First-principles data

| compound | space group | system | experiment | method | remark | result |
|---|---|---|---|---|---|---|
| Ga₃PAs₂ | No. 119 | on the lattice of Al3PAs2 | - | PBE0 | - | calculated bandgap 2.08 eV |
| scandium nitride ScN | No. 225 | on the lattice of InN | ScN (Fm-3m): bulk modulus = 221 GPa (powder, synchrotron XRD in a diamond anvil cell to 53.9 GPa) | rev-vdW-DF2 | - | bulk modulus B0 107 GPa |
| InGaAlP3 | P3m1 | P3m1 order with 17% unlike pairs | - | PBE | - | ΔHf -0.40 eV atom⁻¹ |
| barium gallium zirconium oxide BaGa₂ZrO₆ | No. 123 | - | - | r²SCAN | - | ΔHf -2.46 eV atom⁻¹ |
| Ta₄S₃Se₅ | No. 6 | -0.5% biaxial strain in the (001) plane | - | optB88-vdW | doubtful | DOS within ~0.4 eV of EF 0.626 states/eV per atom |
| scandium oxide Sc₂O₃ | No. 148 | - | Sc2O3 (Ia-3): shear modulus = 90.5 GPa (on a polycrystal), Young's modulus = 221 GPa | PBEsol | - | G_Hill 84.08 GPa; Young's modulus (Voigt–Reuss–Hill average) 212.6 GPa; elastic modulus C11 325.2 GPa; elastic modulus C12 124.7 GPa; elastic modulus C13 74.42 GPa |
| Ru-Cu-Al compound RuCu₂Al₆ | No. 139 | - | - | LDA | - | volume 15.7 Å³ per atom |
| Ca₂Zn₂S₃Se | No. 156 | - | - | LDA | - | harmonic mean of the directional hole effective masses 0.435 m₀ |
| Al-Ga compound AlGa | No. 123 | at 8 GPa | - | LDA | - | mean Fermi speed 15.67 10⁵ m/s |
| bismuth iodide BiI₃ | No. 147 | +3.6% biaxial strain in the (0001) plane, other dimensions held | unstrained BiI3 (R-3): smallest direct gap = 1.96 eV (single crystal, spectroscopic ellipsometry) | HSE06@PBE | - | calculated lowest direct band-gap energy E_dir 3.064 eV |
| tantalum sulfide TaS₂ | - | 2D slab, +3% biaxial strain in its plane | - | PBEsol | without LO-TO splitting | highest-frequency Γ mode without LO–TO splitting 359 cm^-1 |
| In₆TeS₅ | - | 2D slab, -1.5% uniaxial strain along a shortest lattice vector | - | PBEsol | - | calculated lowest direct band-gap energy E_dir 2.017 eV |